TiO2 (space group P4_2/nmc, tetragonal), 2 GPa | MACE-MPA-0+D3(BJ) (machine-learned potential) | atomic volume 9.8 Å^3/atom; vs experiment: TiO2 (P42/mnm) at ambient pressure: volume 10.41 Å³/atom (diffraction)
ZrCl4 (space group P2/c, monoclinic), 4 GPa | r2SCAN+D3(BJ) | atomic volume 23.2 Å^3/atom; vs experiment: ZrCl4 (P2/c) at ambient pressure: volume 27.82 Å³/atom (diffraction)
Mo2O3S3 (space group C2/m, monoclinic), 5 GPa | CHGNet 0.3.0 (machine-learned potential) | atomic volume 18.8 Å^3/atom
CsCl-type CoAl | PBEsol | atomic volume 11.3 Å^3/atom
Ba2TaIrO6 (space group P4/mmm, tetragonal) | LDA | atomic volume 13.0 Å^3/atom
Cr2TiS4 (space group C2/m, monoclinic), ε_[001] = -1%, uniaxial | SevenNet-0 (machine-learned potential) | atomic volume 16.9 Å^3/atom
ordered Hf0.5Ti0.5N (space group P-6m2, hexagonal), ε_[1-100] = +1%, uniaxial | PBE | atomic volume 10.9 Å^3/atom
ordered Hf0.5Zr0.5Sn0.5Ge0.5O4 (space group Pm, monoclinic), ε_[001] = -0.5%, uniaxial | PET-OMat-S (machine-learned potential) | atomic volume 12.0 Å^3/atom
Ga3P2N (space group Cmc2_1, orthorhombic), ε_[001] = +0.8%, uniaxial | vdW-DF-cx | atomic volume 17.4 Å^3/atom
NaCoW2O8 (space group P2/c, monoclinic) | PBE+U | atomic volume 12.2 Å^3/atom
calcite-type VBO3, nonmagnetic calculation | PBE | atomic volume 9.0 Å^3/atom; vs experiment: VBO3 (R-3c): volume 8.64 Å³/atom (diffraction)
ordered Ga0.5Al0.5Sb (space group P3m1, trigonal), ε_[11-20] = -0.75%, uniaxial | PET-MAD-S 1.6 (machine-learned potential) | atomic volume 29.1 Å^3/atom
TaNbS5 (space group I4mm) | LDA | atomic volume 32.9 Å^3/atom
CoNiGeSi (space group P2_1, monoclinic), (100) biaxial strain, ε = -0.5% | PBEsol | atomic volume 11.5 Å^3/atom
LiHN2O6 (space group R32, rhombohedral) | PBE+D3(BJ) | atomic volume 9.4 Å^3/atom
TiHf (space group Pmm2), +2% uniaxial strain along [100] | PET-OMat-S (machine-learned potential) | atomic volume 20.1 Å^3/atom
Sr2ScNbO6 (space group Amm2, orthorhombic), (010) biaxial strain, ε = +3% | PBEsol | atomic volume 13.8 Å^3/atom
ordered Sr0.5Ca0.5RuO3 (space group Amm2, orthorhombic), ε_[001] = +0.8%, uniaxial | PBEsol | atomic volume 11.5 Å^3/atom
Li2MgSn (space group Fm-3m) | LDA | atomic volume 17.3 Å^3/atom
calcite-type GaBO3 (space group R-3c, rhombohedral), (10-10) biaxial strain, ε = +2% | r2SCAN | atomic volume 8.8 Å^3/atom; vs experiment: unstrained GaBO3 (R-3c): volume 8.53 Å³/atom (100 K, diffraction)
Ba2ZrPbO6 (space group P4/mmm, tetragonal) | PBEsol | atomic volume 15.2 Å^3/atom
ordered Zr0.5Ti0.5Ge (space group Pmmn, orthorhombic), 6 GPa | PBEsol | atomic volume 16.4 Å^3/atom
ordered Mg0.5Zn0.5GeO3 (space group R3, rhombohedral) | SevenNet-0 (machine-learned potential) | atomic volume 10.2 Å^3/atom
Rb4NCl (space group C2/m, monoclinic), (001) biaxial strain, ε = -3.6% | LDA (remark: doubtful: it relaxed to a cell whose proportions differ from the given one's by over 8%) | atomic volume 37.6 Å^3/atom